Compound, Space group, Method, Remark, net magnetic moment μ [Bohr magnetons per atom], measured
B19 TiPt, -, B3LYP, -, 0.01, -
Mn3Sn, P63/mmc, SCAN, -, 0.81, -
AuCu3-type LuPt3, -, r2SCAN0, -, 0.03, -
titanium carbosilicide MAX phase, -, HSEsol, -, 0.00, -
CoF2 (cobaltous fluoride), No. 136, BLYP, in its own antiferromagnetic order, 0.00, -
Cr5Ge3, No. 140, rVV10, in its own antiferromagnetic order, 0.00, -
B2 YIr, No. 221, r2SCAN+rVV10, in its own antiferromagnetic order, 0.00, -
calcite-type vanadium(III) borate, -, PBE+U, -, 0.40, "saturation moment per atom = 0.362 μB (single crystal, static magnetisation)"
1T-nickel ditelluride, No. 164, r2SCANh, -, 0.12, -
UO (uranium(II) oxide), No. 225, MS2, -, 1.00, -
MnPt (platinum manganese), No. 123, revPBE, in its own antiferromagnetic order, 0.00, -
rhodochrosite (manganous carbonate), -, r2SCAN+D4, in its own antiferromagnetic order, 0.00, -
epsilon-FeSi, P213, PBEsol, -, 0.00, "FeSi (phase not stated): saturation moment per atom = 0.1 μB (5 K, disordered alloy, per Fe atom, magnetisation measurements)"
NiCO3, R-3c, optB88-vdW, in its own antiferromagnetic order, 0.00, -
KEuGeS4, No. 4, BEEF-vdW, -, 0.86, -
Heusler Rh2MnGe, Fm-3m, HSE06+D3, -, 1.26, saturation moment per atom = 1.16 μB (L2_1 Heusler)
L12 Mn3Ir, Pm-3m, r2SCAN, -, 0.93, -
hexagonal Laves phase ScOs2, -, r2SCAN+rVV10, -, 0.00, -
hcp chromium(I) hydride, -, r2SCAN+D3, in its own antiferromagnetic order, 0.00, -
tetragonal trinickel phosphide, -, vdW-DF3-opt2, -, 0.00, -
ZrMo2 Laves phase, -, PBE, -, 0.00, -
FeGe(OH)6, P1, vdW-DF2, -, 0.00, -
B2 HfRu, -, r2SCAN+rVV10, -, 0.00, -
C15 LaRh2, Fd-3m, AM05, -, 0.00, -